- In2Cu [P4/mmm], at 20 GPa: MACE-MPA-0 (machine-learned potential) volume 18 Å^3/atom
- WO3 [P-421m], uniaxial ε_[110] = +1.5%, ε⊥ = 0: DFT-PBEsol calculated energy band gap 1.3 eV; vs lab value: unstrained WO3 (phase not stated): band gap = 2.8 eV (orthorhombic)
- tetragonal PbTiO3 [P4mm], +3% biaxial strain in the (110) plane: DFT-PBEsol volume 13 Å^3/atom; vs lab value: unstrained PbTiO3 (P4mm): volume = 12.68 Å³/atom (298 K, diffraction)
- wurtzite BP: DFT-PBE elastic constant C33 450.2 GPa, elastic constant C44 134.6 GPa, Poisson's ratio (Hill) 0.123, Vickers hardness predicted by an empirical model 24.60 GPa, longitudinal sound speed in the polycrystalline material 11.33 km s⁻¹, S-wave velocity of the polycrystalline material 7.429 km s⁻¹; vs lab value: BP (F-43m): Poisson's ratio = 0.19; BP (sphalerite, F-43m): microindentation hardness = 37 GPa (low-temperature form)
- Zr4Al3C6 [P63/mmc], uniaxial ε_[0001] = +3%, ε⊥ = 0: DFT (LDA) N(E) within ~0.4 eV of EF 0.102 states/eV per atom
- InSe [Pnnm], on the lattice of InS: MACE-MPA-0 (machine-learned potential) (remark: doubtful: it relaxed to a cell whose proportions differ from the given one's by over 8%) Voigt–Reuss–Hill shear modulus 14.82 GPa, VRH Young's modulus 40.37 GPa, Poisson's ratio (Hill) 0.362, longitudinal sound speed in the polycrystalline material 3.257 km s⁻¹, S-wave velocity of the polycrystalline material 1.515 km s⁻¹, elastic Debye temperature θD 173.9 K; vs lab value: unstrained InSe (hexagonal): Debye temperature = 190 K
- SnSi5C6 [Cm], under uniaxial strain of -0.75% in the [001] direction: HSE06@PBE calculated energy band gap 2.9 eV
- LiZnH2 [P4/mmm]: LAK N(E) within ~0.2 eV of EF 0.149 states/eV per atom
- GeCSi10 [Cm], +1.12% shear strain between [010] and [001]: DFT-r2SCAN (remark: without LO-TO splitting) highest-frequency Γ mode without LO–TO splitting 683 1/cm
- TiTaS2Te2, sheet, +1% biaxial strain in its plane: DFT (LDA) N(E) within ~0.2 eV of EF 0.600 states/eV per atom, ΔE vs. the undeformed cell 1.712 meV/atom, average in-plane stress σ2D (+ tensile, − compressive) 0.868 N/m
- hexagonal-diamond Ge [P63/mmc], under uniaxial strain of +1.6% in the [11-20] direction: DFT-r2SCAN lowest zone-center optical phonon frequency (negative if imaginary) 54.57 1/cm
- Pb2SnZrS2O4 [I4/m]: MACE-MPA-0 (machine-learned potential) formation enthalpy -1.5 eV per atom